Computed values

Task: estimate the r2SCAN+rVV10 result for ThTi2O6 (C2/m).
Answer: frequency of the highest optical mode at q = 0 neglecting LO–TO splitting 769 cm^-1, Raman shift of the strongest line from 120 to 400 cm⁻¹ 121 cm^-1, differential Raman cross-section per unit volume of the most intense peak between 120 and 400 cm⁻¹ 976.3 10⁻⁹ per cm and steradian, combined scattering efficiency of all Raman peaks from 120 to 400 cm⁻¹ (longitudinal optical phonons omitted) 2253.2 10⁻⁹ per cm and steradian and integrated intensity of the strongest Raman peak between 120 and 400 cm⁻¹ relative to the whole spectrum 28 %
As measured, ThTi2O6 (C2/m) has a highest zone-centre phonon of 765 cm⁻¹ (brannerite (monoclinic), ceramic, Raman spectroscopy).

Q: What does r2SCAN+rVV10 give for Cs4BaI6 (P4/mmm)?
A: The magnetic moment per atom is 0.00 μB per atom.

Q: What does r²SCAN give for spinel zinc thioaluminate?
A: The electronic contribution to the dielectric constant is 5.81, the wavenumber of the lowest optical phonon at the Γ point is 126 cm^-1, the max. Gamma-point phonon frequency (incl. LO/TO splitting) is 478 cm^-1 and the average polar-mode frequency ⟨ω⟩ is 276 cm^-1.

Q: What does DFT-LDA give for RhTe3 (C2/m)?
A: The heat of formation is -0.31 eV atom⁻¹.

Task: estimate the r2SCAN+rVV10 result for LaSbSe (P4/nmm).
Answer: heat of formation -1.78 eV atom⁻¹

Q: What does a switching path (energies and Berry phases in r2SCAN+rVV10) give for AsI6P (R3)?
A: The theoretical polarization switching field is 15.2 MV/cm.

Task: estimate the r2SCAN+rVV10 result for BiPoTh (P4/nmm).
Answer: magnetic moment per atom 0.00 μB per atom

Task: estimate the r²SCAN result for Li2Mo4N8Zn3 (P-3m1) (temperature: 300).
Answer: lattice thermal conductivity κL in the c direction at 300 K from the phonon BTE with the r2SCAN functional 1.68 W/m-K

Q: What does r²SCAN give for ITeY (Pmmn)?
A: The ε_elec from r2SCAN is 5.86.

Task: estimate the r2SCAN+rVV10 result for Br8Hg2PdRb2 (C2/m).
Answer: mass density 5.41 g/cm³, decomposition energy (negative if stable) -14 meV atom⁻¹ and cohesive energy 2.49 eV atom⁻¹

Task: estimate the r²SCAN result for tetragonal PdO (P42/mmc).
Answer: mean atomic volume 12.5 A^3/atom
Experimentally, it has a volume of 12.23 Å³/atom (diffraction).

Task: estimate the r²SCAN result for C15 HfZn2 (Fd-3m).
Answer: solar absorptance of a flat surface 40 %, −ε′/ε″ (555 nm) 0.36, reflectance at 555 nm 56 %, T_vis (daylight, 10 nm thick film) 30 %, reflectance contrast between polarisations at 555 nm 0 points and ratio of the second-largest to the largest principal plasma energy 1

Q: What does r²SCAN give for FeH2Sc2 (I4/mmm)?
A: The mean atomic volume is 12.5 A^3/atom.

Q: What does r²SCAN give for GaSiYb (P-6m2)?
A: The mean atomic volume is 19.9 A^3/atom.

Task: estimate the r2SCAN+rVV10 result for alpha-SV3.
Answer: maximum plasma energy ħω_p 2.36 eV and plasma frequency anisotropy ωp,max/ωp,mid 1.4

Task: estimate the r2SCAN+rVV10 result for BaTaS3 (P63/mmc).
Answer: heat of formation -1.78 eV atom⁻¹